First-principles data

Within LDA, GeSi₂N₄ (space group P2₁/m) (+1.6% biaxial strain in the (001) plane) is found to have a theoretical VBM–CBM gap of 3.27 eV.
Within PBEsol, Ti₄Si₃C (space group Fmmm) is found to have a cell volume per atom of 13.4 Å³ per atom.
TlSe-type TlInS₂ (space group I4/mcm) (+1.5% shear strain between [001] and [100]) was studied in r2SCAN, where its average nearest-neighbour interatomic distance equals 2.710 Å, its d_min(S–first shell) equals 2.497 Å and its maximum first-shell S–neighbour separation r_max equals 2.500 Å.
Within PBEsol, TiNbO₄ (space group Cmmm) (+2.25% shear strain between [001] and [010]) is found to have an average nearest-neighbour interatomic distance of 1.983 Å, a d_min(Ti–first shell) of 1.970 Å and a maximum first-shell Ti–neighbour separation r_max of 1.989 Å.
Within r2SCAN, anti-NiAs-type NbN (+1.6% biaxial strain in the (0001) plane) is found to have a theoretical VBM–CBM gap of 0.00 eV. As measured, unstrained NbN (Fm-3m) has a band gap of 0 eV (a metal, no gap).
Within PBEsol, Cd₂InAl₃O₈ (space group Cm) (+1.5% biaxial strain in the (001) plane) is found to have a cell volume per atom of 11.6 Å³ per atom.
HfZr₅Ti₄Si₆ (space group Amm2) was studied in PBE, where its lattice parameter a equals 5.324 Å, its length of lattice vector b equals 13.48 Å, its c equals 7.804 Å, its ρ_calc equals 5.899 g/cc and its average nearest-neighbour interatomic distance equals 2.700 Å.
Within LAK, TiZrO₄ (space group R3̄m) (remark: doubtful) is found to have an electron effective mass m* of 2.40 m_0.
Within PBE+D3(BJ), WPBr (space group P6̄m2) is found to have a lattice parameter a of 3.167 Å, a c of 12.28 Å, a ρ_calc of 9.179 g/cc and an average nearest-neighbour interatomic distance of 2.547 Å.
Within MS2, Y4BiAsO4 (space group C2/m) (-4.5% uniaxial strain along [010]) is found to have a theoretical VBM–CBM gap of 0.00 eV.
Within SevenNet-l3i5 (machine-learned potential), Ta₃WN₄ (space group Imm2) (+2% biaxial strain in the (010) plane) is found to have an E_strain of 18.63 meV atom⁻¹ and an average in-plane stress (σ_xx + σ_yy)/2 (tensile > 0) of 13.41 GPa.
Within revPBE, WNb₃ (space group Pmma) (on the lattice of WMo3) is found to have a density of states within about 0.2 eV of the Fermi energy of 0.893 states/eV per atom.
Within rev-vdW-DF2, Ge₂V₂Te₅ (space group P3̄m1) is found to have a ρ_calc of 6.340 g/cc, an average nearest-neighbour interatomic distance of 2.822 Å, a lattice parameter a of 4.036 Å, a c of 16.44 Å and a mean distance between the vanadium site and the 6 closest atoms of 2.796 Å.
La2FeTiS6 (space group Fm-3m) (at 1.5 GPa) was studied in r2SCAN, where its theoretical VBM–CBM gap equals 0.22 eV.
Within PBEsol, Pd₂Co₂GeSi (space group P6̄m2) (on the lattice of Pd2Ir2GeSi) is found to have a theoretical VBM–CBM gap of 0.00 eV.
Within PBEsol, Mn₂Fe₃Ni₃ (space group Pmm2) (remark: doubtful) is found to have a cell volume per atom of 10.5 Å³ per atom.